Computed values

TaIr3O8 in Cmmm (-1.5% uniaxial strain along [001]) was studied in PBE, where its strain energy equals 2.486 meV per atom and its axial stress under uniaxial loading (tensile positive) equals -4.533 GPa.
Within PBE, C15 CaNi2 in Fd-3m, no. 227 is found to have a bulk modulus of 91 GPa.
Within LDA, Pb3HfZr2O9 in Cmmm, no. 65 is found to have a density ρ of 9.018 g/cm^3, a mean nearest-neighbor separation of 2.162 angstrom, a lattice constant a of 5.796 angstrom, a lattice parameter b of 17.54 angstrom, a unit cell dimension c of 4.081 angstrom and a ⟨dNN⟩ (Zr site, 6-fold coordination) of 2.059 angstrom.
Within PBE, AgHgIn6 in P-6m2, no. 187 (-1% biaxial strain parallel to (0001)) is found to have an atomic volume of 25 Å^3/atom.
Al2PSb in Cm, no. 8 was studied in LDA, where its avg. 1NN shell distance (Al site) equals 2.605 angstrom.
Within PBE+D3(BJ), Mo3ReS8 in P-6m2 (+1% biaxial strain in the (0001) plane) (remark: doubtful) is found to have a largest atomic spin magnetic moment of 0.386 μ_B.
Within PBEsol, AlB2-type TiB2 in P6/mmm (-3% biaxial strain in the (11-20) plane, other dimensions held) is found to have an average DOS within approximately ±0.2 eV of the Fermi level of 0.111 states/eV per atom, a strain energy of 35.06 meV per atom and a direction-averaged in-plane stress σip (positive for tension) of -23.70 GPa.
A sheet of HfPtS2Se2 (+3.2% biaxial strain in its plane) was studied in LDA, where its electron band mass equals 0.35 m_e.
TiPtSe4 in P2/m, no. 10 was studied in PBE+D3(BJ) (remark: doubtful), where its average DOS within approximately ±0.2 eV of the Fermi level equals 0.273 states/eV per atom.
Within MEAM (force field), hcp Co in P63/mmc is found to have a VRH shear modulus G of 84.38 GPa, a VRH-averaged elastic modulus E of 221.3 GPa, a second-order elastic constant C11 of 323.0 GPa, a second-order elastic constant C12 of 140.4 GPa, a second-order elastic constant C13 of 122.8 GPa and a second-order elastic constant C33 of 339.3 GPa. Measurements on it find a shear modulus of 76.4 GPa (hcp), a Young's modulus of 211 GPa (in tension), a C11 of 307 GPa (hexagonal, single crystal, 298 K, adiabatic), a C12 of 165 GPa (single crystal, 298 K), a C13 of 103 GPa (single crystal, 298 K) and a C33 of 358.1 GPa (single crystal, 300 K).
Ti6AlSb in P-6m2, no. 187 (pressurized to 7.5 GPa) was studied in rSCAN, where its atomic volume equals 16 Å^3/atom.
Re3B in Cmcm (-2.25% biaxial strain in the (001) plane, other dimensions held) was studied in r2SCAN (remark: doubtful), where its strain energy equals 37.80 meV per atom.
Co2AgPd in P2/m, no. 10 (spin polarisation off) was studied in PBEsol, where its average DOS within approximately ±0.4 eV of the Fermi level equals 2.119 states/eV per atom and its relative energy (reference: run with ferromagnetic initial moments) equals 337.1 meV per Co atom.
Sn2Si3 in Cm, no. 8 (-2% biaxial strain parallel to (001)) was studied in r2SCAN (remark: doubtful), where its average DOS within approximately ±0.2 eV of the Fermi level equals 0.062 states/eV per atom.
FeTi2S4 in C2/m (+2% biaxial strain in the (001) plane) was studied in PBEsol, where its strain energy equals 8.579 meV per atom and its direction-averaged in-plane stress σip (positive for tension) equals 4.774 GPa.
Within PBEsol, a 2D sheet of tin disulfide (SnS2) (+2% in-plane biaxial strain) is found to have a CBM depth below vacuum of 5.3 eV.
PtAg3 in Pm-3m (+2.25% biaxial strain in the (001) plane) was studied in SevenNet-l3i5 (machine-learned potential), where its strain energy equals 5.447 meV per atom and its direction-averaged in-plane stress σip (positive for tension) equals 2.040 GPa.
Within PBE, HfSiO4 in Ima2 (at 3 GPa) is found to have an atomic volume of 19 Å^3/atom. Experiment gives HfSiO4 (I41/amd) at ambient pressure a volume of 10.73 Å³/atom (diffraction).
A 2D sheet of HfSnSe2S2 (uniaxial ΔL/L0 = -1.6% along the in-plane direction orthogonal to a shortest lattice vector) was studied in TPSS (remark: doubtful), where its E_vac − EF equals 6.1 eV.
Heusler Ni2MnIn (-0.8% biaxial strain parallel to (001)) was studied in PBE, where its net magnetic moment μ equals 1.1 μ_B/atom. In the lab, unstrained Ni2MnIn (Fm-3m) shows a saturation moment per atom of 1.1 μB (powder, ground-state spontaneous magnetisation).
Within PBEsol, Ga2TeS in R-3m, no. 166 (-0.5% biaxial strain parallel to (10-10)) is found to have an atomic volume of 21 Å^3/atom.
Within PBE, CaPd2Ge2 in I4/mmm, no. 139 (+1.5% biaxial strain parallel to (001)) is found to have an average DOS within approximately ±0.2 eV of the Fermi level of 0.536 states/eV per atom, a strain energy of 1.618 meV per atom and a direction-averaged in-plane stress σip (positive for tension) of 1.076 GPa.
boron trioxide (B2O3) in R-3c, no. 167 was studied in rev-vdW-DF2, where its electron band mass equals 0.68 m_e.
LuInGa2O6 in P-3m1, no. 164 was studied in HSE06@PBE, where its calculated band-gap energy equals 3.7 eV.
Fe2Co3PtNi6 in Pm, no. 6 (-1% biaxial strain parallel to (010)) was studied in PBEsol, where its calculated band-gap energy equals 0.0 eV.
Within revPBE, NaInZr2O6 in P4/mmm, no. 123 is found to have a calculated band-gap energy of 0.0 eV.
Within PBEsol, Ni2Cu3 in I4/mmm, no. 139 (+1% [110] uniaxial strain) is found to have a lattice constant a of 2.490 angstrom, a unit cell dimension c of 17.60 angstrom, a density ρ of 9.375 g/cm^3, a mean nearest-neighbor separation of 2.469 angstrom, a d_min(Cu–first shell) of 2.467 angstrom and a maximum distance from Cu to its first-shell neighbors of 2.535 angstrom.
Hf2PtNiGe2 in P-4m2, no. 115 (+1% biaxial strain parallel to (001)) was studied in GW (G0W0 from PBE), where its calculated direct band gap equals 1.103 eV.
Ba2CaB2O6 in C2/m, no. 12 (-2% biaxial strain parallel to (001)) was studied in PBEsol, where its lattice constant a equals 9.462 angstrom, its lattice parameter b equals 5.315 angstrom, its unit cell dimension c equals 6.650 angstrom, its density ρ equals 4.865 g/cm^3, its mean nearest-neighbor separation equals 1.708 angstrom and its d_min(O–first shell) equals 1.381 angstrom. In experiments on Ba2CaB2O6 (C2/m), a = 9.636, b = 5.432, c = 6.635 Å (crystal structure determination by diffraction, on the paper's own axes).
Within TPSS, a 2D sheet of ZIS (ZnIn2S4) (+3% uniaxial strain along the shortest lattice vector, other dimensions fixed) (remark: doubtful) is found to have an E_vac − EF of 6.5 eV.
Within rev-vdW-DF2, boron phosphide (BP) in P63/mmc, no. 194 is found to have an atomic volume of 16 Å^3/atom. In the lab, BP (F-43m) shows a volume of 11.68 Å³/atom (diffraction).
Fe2Pt3Ni3 in P4mm, no. 99 was studied in PET-OMat-S (machine-learned potential), where its bulk modulus equals 145 GPa.